Simulation summary

With DFT-r2SCAN, we obtain for B_i in Ni2ZrSi2 (I4/mmm) a B binding energy (one added atom) of -1.82 eV, a volume change on inserting one B atom of 8.1 Å3 and a net cell magnetic moment change ΔM for one added B atom of 0.00 μ_B.
Calculations on Zr3O2 (R-3m) with r²SCAN+rVV10 yield an atomic volume of 14.3 Å³ per atom.
Calculations on MnCaSrO4 (I4mm) with DFT-r2SCAN yield an atomic volume of 12.1 Å³ per atom.
With DFT-r2SCAN, we obtain for AlMn6Ge (Cmmm) a net magnetization of 0.39 Bohr magnetons per atom.
In experiments on VSmO4 (I41/amd), the volume is 13.89 Å³/atom (diffraction). With DFT-r2SCAN, we obtain for VSmO4 (I41/amd) an atomic volume of 14.0 Å³ per atom.
Calculations on the (01-11) surface of hexagonal Y2O2S (P-3m1) with DFT-r2SCAN yield a VBM depth below vacuum of 5.40 eV.
With DFT-r2SCAN, we obtain for AlMg15 (P-6m2) a net magnetization of 0.00 Bohr magnetons per atom.
With HSEsol, we obtain for ZnCd4Mg11Te16 (I-42m) a calculated bandgap of 2.62 eV.
With DFT-r2SCAN, we obtain for Zn_i in Ta6S (P-1) a net cell magnetic moment change ΔM for one added Zn atom of 0.00 μ_B.
With DFT-r2SCAN, we obtain for Bi2GaBa (C2/c) a rigidity modulus of 14 GPa and a Young's modulus (Y) of 37 GPa.
With r²SCAN+rVV10, we obtain for the Bi5InCd2 (010) surface (Cm) (remark: perhaps lowered by a distortion) a specific surface energy of 0.42 J m-2.
Calculations on the AlCuNi (010) surface (Cmcm) (non-spin-polarized) with RPBE yield a specific surface energy of 1.47 J m-2.
Calculations on the NiMg2Sc (001) surface (I4/mmm) with DFT-r2SCAN yield a r2SCAN-calculated energy of nondissociative adsorption of H2 of -0.12 eV.
Calculations on In2La4O (I4/mmm) with r²SCAN+rVV10 yield a net magnetization of 0.00 Bohr magnetons per atom.
Calculations on O3-RhNaO2 with DFT-r2SCAN yield a ΔE_f of -1.35 eV/atom.
Calculations on ZrAl2 (Fd-3m) with DFT-r2SCAN yield an average energy of a set of vacancies of 1.85 eV.
Calculations on Ba2HoB2O6Cl (P21/m) with r²SCAN+rVV10 yield a ΔE_f of -3.25 eV/atom.
Calculations on Cu3CsO2 (P-3m1) with r²SCAN+rVV10 yield a rigidity modulus of 12 GPa and a Young's modulus (Y) of 31 GPa.
With DFT-HSE06, we obtain for Al2CuLiTe4 (I-4) a calculated bandgap of 2.55 eV.
With DFT-r2SCAN, we obtain for pyrite-type MgSe2 (Pa-3) a r2SCAN electronic dielectric constant of 6.42.
Calculations on Hf2BN (Cmcm) with DFT-r2SCAN yield an atomic volume of 12.3 Å³ per atom.
Calculations on the (110) surface of Cu3TaTe2Se2 (Cmm2) with r²SCAN+rVV10 yield an E_vac − E_CBM (semilocal DFT) of 3.18 eV and an ionization potential (semilocal DFT) of 4.46 eV.
With DFT-r2SCAN, we obtain for the (10-11) surface of Hf3O (R-3c) a specific surface energy of 2.24 J m-2.
With r²SCAN+rVV10, we obtain for BeMgTe2 (I-42d) a shallow-donor binding energy in the hydrogenic effective-mass approximation of 84.6 meV, a hydrogenic donor radius of 10.6 Å and a total (electronic + ionic) dielectric constant ε_0 for screening of a point charge of 8.1.
Calculations on NaPd3B (P6/mmm) with DFT-r2SCAN yield a rigidity modulus of 24 GPa and a Young's modulus (Y) of 67 GPa.
Calculations on ordered Mg0.2Zn0.8O (I-4m2) with r²SCAN+rVV10 yield a rigidity modulus of 41 GPa and a Young's modulus (Y) of 114 GPa.
Calculations on Bi8SnGe7Se20 (P3m1) with DFT (LDA) yield a ΔE_f of -0.31 eV/atom.
With r²SCAN+rVV10, we obtain for the Zr2Si (211) surface (I4/mcm) a work function Φ of 4.08 eV.
Calculations on the Zn18CdMg17Se18S18 (11-20) surface (P3m1) with DFT-r2SCAN yield a specific surface energy of 0.51 J m-2.
Calculations on HfTeO5 (P21/c) with the study of doping limits (r²SCAN, against HSE06's band edges) yield a VBM-referenced Fermi energy at the hole-doping limit of 1.34 eV.
With r²SCANh, we obtain for Al2AuMg28CuO32 (Cmmm) a calculated E_g (with SOC) of 1.74 eV, a density of 4.17 g/cm^3 and an E_hull (compound itself excluded from the hull) of 100 meV/atom.
With r²SCAN+rVV10, we obtain for the (230) surface of Mg3PON3 (Pmn21) a specific surface energy of 1.83 J m-2.